First-principles data

Calculations on AlS [R3m] with r²SCAN yield a ρ of 2.16 g/cm³, an energy relative to competing phases of 18 meV atom⁻¹ and a cohesive energy E_c of 4.29 eV/atom.

When V6O13 (C2/m) is measured, the volume is 11.49 Å³/atom (diffraction). With HSE06, we obtain for V₆O₁₃ [C2/m] an average volume per atom of 11 Å³/atom.

Calculations on ZnSnF₆ [R3̄] (metal: Li, role: cathode) with r2SCAN+rVV10 yield a mean discharge potential against lithium with a lower cut-off of 1.5 V of 2.77 V, a gravimetric Li capacity (1.5 V lower cut-off) of 539 mAh/g and a volume expansion on discharge to 1.5 V vs. Li metal of 41 %.

With r²SCAN, we obtain for CaCu₂O₄ [I4₁/a] (element: Li) a mean lithium binding energy at interstitial sites of 2.02 eV, a mean lithium intercalation potential of 2.02 V, a volume expansion upon Li insertion of 62.7 %, an incorporated Li content x (atoms/f.u.) of 4 and an energy above the convex hull of competing phases when fully loaded with lithium of 146 meV atom⁻¹.

Calculations on AgZn₂GaS₄ [I4̄2m] with HSE06 yield a calculated bandgap energy of 2.8 eV.

Calculations on ordered Hf₀.₅Zr₁.₅Se₃ [C2/m] with r2SCAN+rVV10 yield an average volume per atom of 23 Å³/atom.

Calculations on Zn₃MnS₄ [P3m1] with r²SCAN yield a magnetic moment per atom of 0.0 Bohr magnetons per atom.

Calculations on MgPd₈ [I4/mmm] with PBEsol+DMFT at 600 K with a fixed double counting, paramagnetic yield a DMFT-calculated electronic gap of the paramagnet of 0.0 eV, a DMFT mass enhancement of 1.15, a DMFT-calculated electronic heat capacity coefficient per f.u. of 27.5 mJ/(mol K²), a maximum DMFT instantaneous local moment √⟨m_z²⟩ of 0.68 Bohr magnetons and a max. long-lived local moment m_z (DMFT, PM phase) of 0.08 Bohr magnetons.

In experiments on NiWO4 (P2/c), the optical gap is 3.0 eV (from a Tauc plot that assumes an indirect gap, at room temperature, by optical absorption, on a platelet of compacted powder). With r2SCAN+DMFT at 600 K, paramagnetic, we obtain for NiWO4 [P2/c] a maximum DMFT instantaneous local moment √⟨m_z²⟩ of 1.90 Bohr magnetons, a max. long-lived local moment m_z (DMFT, PM phase) of 1.85 Bohr magnetons and a paramagnetic DFT+DMFT gap of 3.61 eV.

Calculations on CoBe [Pm-3m] with revTPSS yield a largest local moment of 0.36 Bohr magnetons, a spontaneous magnetization of 0.24 T, an unsigned degree of spin polarisation at E_F of 58 % and a ferromagnetic stabilization energy relative to the lowest competing magnetic order of 9 meV per magnetic atom.

With HSE06, we obtain for In2TiO5 [Pnma] a calculated E_g^dir of 3.71 eV.

Calculations on C15 HfNi₂ [Fd3̄m] with PBEsol yield a ρ of 12.32 g/cm³, an energy relative to competing phases of 33 meV atom⁻¹ and a DOS at the Fermi level of 0.65 per eV per atom.

Calculations on melilite-type Gd₂Be₂GeO₇ with HSE06 yield a calculated E_g^dir of 6.33 eV.

Calculations on Ba₂NiZn [P6₃/mmc] with r2SCAN+rVV10 yield a K_0 of 19 GPa.

Calculations on Na₂HgTe₂ [Ibam] with HSE06 yield a calculated E_g^dir of 1.70 eV and a calculated band gap including spin-orbit coupling of 1.04 eV.

Calculations on a (011̄2)-oriented Ir₂Pb₃ surface [R3̄c] with r²SCAN yield a surface formation energy of 0.8 J/m2.